First-principles data

Q: What does HSE give for MnAl₄O₈ (space group P2₁/c, monoclinic)?
A: The theoretical minimum vertical gap between the valence and conduction bands is 3.04 eV, the volumetric mass density is 4.33 g cm⁻³ and the decomposition energy (negative if stable) is 29 meV/atom.

Q: What does r²SCAN give for HfMo3O6 (space group P-1) (no spin)?
A: The theoretical E_gap is 0.19 eV.

When Zn3V2O8 (Cmce) is measured, the band gap is 2.96 eV (powder, UV-vis absorption edge with integrating sphere).
Q: What does HSE give for alpha-Zn₃V₂O₈?
A: The theoretical E_gap is 4.33 eV.

In the lab, NaNbO3 (Pbcm) shows a formation enthalpy of -1315.9 kJ/mol, or -2.7277 eV/atom (298 K).
Q: What does r²SCAN give for NaNbO₃ (space group P-1, triclinic)?
A: The enthalpy of formation is -2.59 eV per atom.

Task: estimate the r²SCAN result for Mn₂Ni₂SiAs (space group P-6, hexagonal).
Answer: shear modulus μ 70 GPa and elastic modulus 179 GPa

Q: What does r2SCAN+U give for Ni7Fe10O24 (space group C2/m)?
A: The largest local moment is 3.86 μB, the saturation magnetization is 0.00 T, the magnitude of the spin polarisation of the Fermi-level density of states is 100 % and the energy advantage of parallel spin alignment over the best alternative arrangement is -165 meV per magnetic atom.

Q: What does r2SCAN+U give for Cu₃CdTc₄O₁₂ (space group Im-3, cubic) (remark: the magnetic order is undecided)?
A: The total magnetic moment per atom is 0.00 Bohr magnetons per atom.

Task: estimate the r2SCAN+U result for Cu₄VO₄ (space group I-4m2, tetragonal).
Answer: largest local moment 0.79 μB, saturation magnetization 0.00 T and energy advantage of parallel spin alignment over the best alternative arrangement -6 meV per magnetic atom

Task: estimate the r²SCAN result for Ga₅C (space group Aem2, orthorhombic).
Answer: volume 17.6 Å3/atom

Q: What does r²SCAN give for UNb₃ (space group R-3m, rhombohedral)?
A: The volumetric mass density is 11.43 g cm⁻³, the decomposition energy (negative if stable) is 111 meV/atom, the E_coh is 6.08 eV per atom and the DOS(E_F) is 1.49 per eV per atom.

Q: What does r²SCAN give for CoNb₂N₃ (space group P6₃/mcm, hexagonal)?
A: The enthalpy of formation is -0.86 eV per atom.

Q: What does r²SCAN give for Ni₁₄Mn₃Fe₆Si₇O₄₀ (space group Cm, monoclinic)?
A: The total magnetic moment per atom is 0.60 Bohr magnetons per atom.

Q: What does r2SCAN+U give for SrNiIn₂O₅ (space group C2/m, monoclinic)?
A: The volumetric mass density is 6.72 g cm⁻³.

Task: estimate the r2SCAN+rVV10 result for MoNSeO₇ (space group P2₁, monoclinic).
Answer: volumetric mass density 3.18 g cm⁻³, decomposition energy (negative if stable) 115 meV/atom and E_coh 4.36 eV per atom

Q: What does r2SCAN+rVV10 give for Si₃O₄N₂H₂ (space group I-42d, tetragonal)?
A: The volume is 11.7 Å3/atom.

Q: What does r2SCAN+rVV10 give for GeAs2S5 (space group P21/c)?
A: The enthalpy of formation is -0.25 eV per atom.

Q: What does r²SCAN give for W₂Fe₃Si (space group P6₃/mmc, hexagonal)?
A: The enthalpy of formation is -0.15 eV per atom.

Task: estimate the HSE06+D3 result for Cu₃SF (space group P31c, trigonal).
Answer: theoretical minimum vertical gap between the valence and conduction bands 1.57 eV and volumetric mass density 5.71 g cm⁻³

Task: estimate the r²SCAN result for Pt2GaB2 (space group R-3).
Answer: volume 12.6 Å3/atom

Q: What does r2SCAN+U give for Nd₂Cu₃O₆ (space group C2/m, monoclinic) (remark: 4f moments left out)?
A: The largest local moment is 0.61 μB, the saturation magnetization is 0.00 T and the energy advantage of parallel spin alignment over the best alternative arrangement is -48 meV per magnetic atom.

Task: estimate the r²SCAN result for LaAlSi (space group I4₁md, tetragonal).
Answer: enthalpy of formation -0.74 eV per atom

Task: estimate the r²SCAN result for the (112) surface of Co3Ni4Pt (space group P4/mmm).
Answer: electron work function 5.00 eV

Task: estimate the r2SCAN with spin-orbit coupling in second variation result for CoSn-type FeSn.
Answer: r2SCAN orbital moment on the atom with the largest magnetic moment 0.061 μB

Q: What does r2SCAN+rVV10 give for RbScO₂ (space group R-3m, rhombohedral)?
A: The theoretical minimum vertical gap between the valence and conduction bands is 4.19 eV.

Q: What does r²SCAN give for W₂CuSn (space group Pm, monoclinic)?
A: The enthalpy of formation is 0.08 eV per atom.

Task: estimate the GGA-PBEsol result for the (113) facet of Hf₂Ni₉Sn (space group P4/mmm, tetragonal) (no spin).
Answer: surface energy 2.17 J m⁻²

Q: What does r2SCAN+DMFT at 600 K with a fixed double counting give for Sc₂ZrFe₄Ru₂Sb₃ (space group I4/mmm, tetragonal) (double counting: fixed, bands: r2scan, kelvin: 600)?
A: The share of the density of states projected onto magnetic ions at the poorer gap edge in dynamical mean-field theory (0 if there is no gap or a wide band sets it) is 0.00 %.

Task: estimate the r²SCAN result for Zr₃Co₃Ge₂As (space group P-62m, hexagonal).
Answer: volumetric mass density 7.94 g cm⁻³, decomposition energy (negative if stable) 51 meV/atom, E_coh 5.35 eV per atom and DOS(E_F) 0.42 per eV per atom

Q: What does r²SCAN give for the (31-1) facet of BeSnAsP (space group Cc, monoclinic)?
A: The surface energy is 0.93 J m⁻².

Task: estimate the r2SCAN+rVV10 result for AlHTe (space group Pnnm).
Answer: enthalpy of formation -0.29 eV per atom

Task: estimate the r2SCAN+U+rVV10 result for Cr₂Ru₂O₁₁ (space group R32, rhombohedral).
Answer: enthalpy of formation -1.29 eV per atom

Q: What does r²SCAN give for KTcO(AsO₄) (space group P-1, triclinic)?
A: The theoretical minimum vertical gap between the valence and conduction bands is 1.26 eV.